Simulation summary

LaTiF6 (Immm) by r²SCAN+U -> slope of Eg versus pressure -12.3 meV/GPa, calculated volume deformation potential of the band gap aV 0.97 eV, calculated hydrostatic deformation potential of the lowest direct gap (dE/d ln V) 0.92 eV, d ln M/d ln V 0.04, bulk modulus B 78.2 GPa
CuSiO3·H2O (R-3) by DFT-r2SCAN -> slope of Eg versus pressure 5.4 meV/GPa, calculated volume deformation potential of the band gap aV -0.54 eV, calculated hydrostatic deformation potential of the lowest direct gap (dE/d ln V) -0.46 eV, d ln M/d ln V -0.02, bulk modulus B 99.6 GPa
(C₁₀H₆)(C₈H₄N₂) (P-1, triclinic) by r²SCAN+rVV10 -> slope of Eg versus pressure 13.4 meV/GPa, calculated volume deformation potential of the band gap aV -0.14 eV, calculated hydrostatic deformation potential of the lowest direct gap (dE/d ln V) -0.01 eV, bulk modulus B 10.2 GPa
NbTeO₅ (P1, triclinic) by DFT-r2SCAN -> slope of Eg versus pressure -7.4 meV/GPa, calculated volume deformation potential of the band gap aV 0.74 eV, bulk modulus B 100 GPa
FeAs₄ (C222₁, orthorhombic) by DFT-r2SCAN -> slope of Eg versus pressure 16.3 meV/GPa, calculated volume deformation potential of the band gap aV -1.81 eV, calculated hydrostatic deformation potential of the lowest direct gap (dE/d ln V) -2.02 eV, bulk modulus B 111 GPa
C13H16N4O3 (P-1) by r²SCAN+rVV10 -> slope of Eg versus pressure -57.4 meV/GPa, calculated volume deformation potential of the band gap aV 0.85 eV, calculated hydrostatic deformation potential of the lowest direct gap (dE/d ln V) 0.56 eV, bulk modulus B 14.9 GPa
Mn₂La₃Sb₃O₁₄ (R-3m, rhombohedral) by r²SCAN+U -> slope of Eg versus pressure 5.4 meV/GPa, calculated volume deformation potential of the band gap aV -0.88 eV, calculated hydrostatic deformation potential of the lowest direct gap (dE/d ln V) -0.88 eV, d ln M/d ln V 0.03, bulk modulus B 163 GPa
NiCr2O4 (Ima2) by r²SCAN+U -> slope of Eg versus pressure -4.2 meV/GPa, calculated volume deformation potential of the band gap aV 0.79 eV, calculated hydrostatic deformation potential of the lowest direct gap (dE/d ln V) 0.67 eV, d ln M/d ln V 0.22, bulk modulus B 189 GPa; vs expt.: NiCr2O4 (I41/amd): bulk modulus 183 GPa (powder, 300 K, synchrotron XRD in helium-loaded diamond-anvil cell)
Re₂ZnSr₄O₁₂ (R-3m, rhombohedral) by DFT-r2SCAN -> slope of Eg versus pressure 4.0 meV/GPa, calculated volume deformation potential of the band gap aV -0.49 eV, calculated hydrostatic deformation potential of the lowest direct gap (dE/d ln V) -0.41 eV, bulk modulus B 121 GPa
Eu₂H₃Br (P-3m1, trigonal) by DFT-r2SCAN -> slope of Eg versus pressure -11.2 meV/GPa, calculated volume deformation potential of the band gap aV 0.47 eV, calculated hydrostatic deformation potential of the lowest direct gap (dE/d ln V) 2.67 eV, d ln M/d ln V 0.00, bulk modulus B 41.5 GPa
Ge7Si9 (Pm) by DFT-r2SCAN -> slope of Eg versus pressure -18.0 meV/GPa, calculated volume deformation potential of the band gap aV 1.55 eV, calculated hydrostatic deformation potential of the lowest direct gap (dE/d ln V) 1.47 eV, bulk modulus B 86.1 GPa
C₂H₆ClCuSe (P2₁/c, monoclinic) by r²SCAN+rVV10 -> slope of Eg versus pressure 89.5 meV/GPa, calculated volume deformation potential of the band gap aV -1.34 eV, calculated hydrostatic deformation potential of the lowest direct gap (dE/d ln V) -0.79 eV, bulk modulus B 14.9 GPa
ordered Hg₀.₅Zn₀.₅Se (Pmn2₁, orthorhombic) by r²SCAN+rVV10 -> slope of Eg versus pressure 39.9 meV/GPa, calculated volume deformation potential of the band gap aV -2.34 eV, calculated hydrostatic deformation potential of the lowest direct gap (dE/d ln V) -2.34 eV, bulk modulus B 58.7 GPa
ordered Mg₀.₇₅Cd₀.₁₂₅Zn₀.₁₂₅O (P4/mmm, tetragonal) by DFT-r2SCAN -> slope of Eg versus pressure 21.4 meV/GPa, calculated volume deformation potential of the band gap aV -3.53 eV, bulk modulus B 165 GPa
AgGaGeSe4 (I-4) by r²SCAN+rVV10 -> slope of Eg versus pressure 27.7 meV/GPa, calculated volume deformation potential of the band gap aV -1.03 eV, bulk modulus B 37.1 GPa
huntite-type YGa3(BO3)4 (R32) by DFT-r2SCAN -> slope of Eg versus pressure 63.0 meV/GPa, calculated volume deformation potential of the band gap aV -11.8 eV, bulk modulus B 188 GPa
Mn₄P₇O₂₄ (P-1, triclinic) by r²SCAN+U -> slope of Eg versus pressure -8.1 meV/GPa, calculated volume deformation potential of the band gap aV 0.57 eV, calculated hydrostatic deformation potential of the lowest direct gap (dE/d ln V) 0.63 eV, d ln M/d ln V 0.14, bulk modulus B 70.6 GPa
BiAu₂K₄Sb (Amm2, orthorhombic) by r²SCAN+rVV10 -> slope of Eg versus pressure 4.8 meV/GPa, calculated volume deformation potential of the band gap aV -0.09 eV, calculated hydrostatic deformation potential of the lowest direct gap (dE/d ln V) 0.05 eV, bulk modulus B 18.8 GPa
NbP2S6 (P1) by r²SCAN+rVV10 -> slope of Eg versus pressure -48.5 meV/GPa, calculated volume deformation potential of the band gap aV 0.98 eV, calculated hydrostatic deformation potential of the lowest direct gap (dE/d ln V) 0.27 eV, d ln M/d ln V 0.22, bulk modulus B 20.2 GPa
ordered Ba₀.₂₅Sr₀.₇₅S (Cmmm, orthorhombic) by r²SCAN+rVV10 -> slope of Eg versus pressure -38.2 meV/GPa, calculated volume deformation potential of the band gap aV 1.99 eV, calculated hydrostatic deformation potential of the lowest direct gap (dE/d ln V) 1.98 eV, bulk modulus B 52.1 GPa
In2GeSe (I-42d) by r²SCAN+rVV10 -> slope of Eg versus pressure 89.8 meV/GPa, calculated volume deformation potential of the band gap aV -4.55 eV, calculated hydrostatic deformation potential of the lowest direct gap (dE/d ln V) -4.55 eV, bulk modulus B 50.7 GPa
C₂H₇CeO₈S (P-1, triclinic) by r²SCAN+rVV10 -> slope of Eg versus pressure -4.0 meV/GPa, calculated volume deformation potential of the band gap aV 0.18 eV, calculated hydrostatic deformation potential of the lowest direct gap (dE/d ln V) 0.12 eV, d ln M/d ln V 0.02, bulk modulus B 46.0 GPa
CsCuAlF6 (Pnma) by DFT-r2SCAN -> slope of Eg versus pressure 21.4 meV/GPa, calculated volume deformation potential of the band gap aV -1.07 eV, calculated hydrostatic deformation potential of the lowest direct gap (dE/d ln V) -1.07 eV, d ln M/d ln V -0.05, bulk modulus B 50.0 GPa
C₁₄H₂₆NiO₆ (P-1, triclinic) by r²SCAN+rVV10 -> slope of Eg versus pressure -76.0 meV/GPa, calculated volume deformation potential of the band gap aV 0.99 eV, calculated hydrostatic deformation potential of the lowest direct gap (dE/d ln V) 0.89 eV, bulk modulus B 13.0 GPa